{"compound": "B₂Al₄P₅As", "space_group": "P3m1, No. 156", "method": "PET-OMAD-S (machine-learned potential)", "volume [Å³/atom]": 17.8}
{"compound": "Bi₂S₃", "space_group": "R-3c, No. 167", "method": "SevenNet-0 (machine-learned potential)", "volume [Å³/atom]": 28.1, "lab value": "Bi2S3 (Pnma): volume = 25.35 Å³/atom (diffraction)"}
{"compound": "Mg2Zn3O5", "space_group": "Imm2", "method": "r2SCAN+rVV10", "hole mass (harmonic mean over directions) [m_e]": 1.232}
{"compound": "K₃RbF₄", "space_group": "Cmmm, No. 65", "method": "r2SCAN+D4", "electron effective mass [m_e]": 0.52}
{"compound": "BaCdGa₃", "space_group": "I-4m2, No. 119", "method": "vdW-DF2", "volume [Å³/atom]": 28.4}
{"compound": "SrPbCl4", "space_group": "R-3m", "system": "1 + 1 superlattice", "method": "LDA", "remark": "doubtful", "hole mass (harmonic mean over directions) [m_e]": 1.017}
{"compound": "SrMgO₂", "space_group": "I4₁/amd, No. 141", "method": "AFQMC", "cohesive energy [eV/atom]": 4.990}
{"compound": "wurtzite SiC", "system": "+2.4% uniaxial deformation along [1-100], cell otherwise fixed", "method": "GW (G0W0 from HSE06)", "calculated smallest direct gap [eV]": 5.243, "lab value": "unstrained SiC (cubic, F-43m): smallest direct gap = 6.0 eV (300 K)"}
{"compound": "CdZnSSe", "space_group": "P3m1", "system": "-0.8% biaxial strain in the (0001) plane", "method": "HSE06", "remark": "without LO-TO splitting", "highest zone-center phonon [cm-1]": 330}
{"compound": "Sr₂Ca₄TeSe₅", "space_group": "C2, No. 5", "method": "PBEsol", "lowest optical phonon at the zone centre (negative if imaginary) [cm⁻¹]": 80.57}
{"compound": "Cs₂BaZn₂Se₄", "space_group": "C2/m, No. 12", "method": "DD-r2SCANH", "calculated band gap [eV]": 3.40}
{"compound": "Sn₄S₃Te", "space_group": "C2/m, No. 12", "method": "r2SCAN", "formation energy [eV/atom]": -0.35}
{"compound": "CdLaAuGa", "space_group": "F-43m, No. 216", "method": "PBEsol", "density of states within about 0.2 eV of the Fermi level [states/eV per atom]": 0.394, "shear modulus (Hill average) [GPa]": 21.03, "Young's modulus (Hill average) [GPa]": 57.91, "elastic constant C11 [GPa]": 103.7, "elastic constant C12 [GPa]": 65.65, "elastic constant C44 [GPa]": 22.49}
{"compound": "Li4CaBi2", "space_group": "R-3m", "method": "PBEsol", "calculated band gap [eV]": 0.47}
{"compound": "Mg₂NiCu", "space_group": "P4/mmm, No. 123", "method": "LDA", "volume [Å³/atom]": 14.0}
{"compound": "TiPdZnIn", "space_group": "F-43m, No. 216", "method": "PBEsol", "calculated band gap [eV]": 0.00}